Simulation summary

Compound; Space group; Case; Functional; Remark; Result; lab value
GaBAs2; P-4m2; +1% biaxial strain in the (001) plane; GGA-PBE; -; computed E_g (direct) 0.584 eV; -
cubic antiperovskite Na3OCl; -; biaxially strained by +1% in the (001) plane; GGA-PBEsol; without LO-TO splitting; highest-frequency Γ mode without LO–TO splitting 420 cm^-1; -
K4Mg4Sb3P; No. 107; -; rev-vdW-DF2; doubtful: it includes the strain energy of another functional's geometry; ΔE_mix vs. P4/nmm KMgSb and P4/nmm KMgP 16.49 meV/atom; -
hexagonal tantalum diboride; -; -; r²SCAN; -; "elastic stiffness coefficient c13 212.1 GPa; elastic stiffness coefficient c33 461.9 GPa; elastic stiffness coefficient c44 228.8 GPa; direction-averaged ω_p 9.348 eV; Drude ħω_p (ab-plane component) 9.206 eV; Drude plasma energy ħω_p along the c axis 9.625 eV"; -
HfC2; No. 191; -; GGA-PBEsol; -; E_form 0.71 eV atom⁻¹; -
rock-salt TlBr; Fm-3m; -; GGA-PBEsol; -; incompressibility 21 GPa; TlBr (CsCl type, Pm-3m): bulk modulus 22.4 GPa (300 K, adiabatic)
hcp hafnium metal; -; at p = 2 GPa; GGA-PBEsol; -; intrinsic resistivity at 300 K 29.1 μΩ·cm; Hf (P63/mmc) at ambient pressure: resistivity 30.6 μΩ cm (bulk)
metallic lead; No. 225; -; PET-OMAD-S (machine-learned potential); -; volume 30.1 Å³ per atom; volume 30.33 Å³/atom (diffraction)
ZrTiSi4; F222; -; r²SCAN; -; E_form -0.49 eV atom⁻¹; -
K7NaO4; P-43m; -; GGA-PBE; -; volume 21.7 Å³ per atom; -
magnesite (magnesium carbonate); No. 167; biaxially strained by +1% in the (0001) plane; PET-MAD-S 1.6+D3(BJ) (machine-learned potential); -; volume 9.3 Å³ per atom; unstrained MgCO3 (R-3c): volume 9.30 Å³/atom (diffraction)
LiAlGeO4; No. 82; -; GGA-PBEsol; -; low-frequency dielectric constant 5.9; -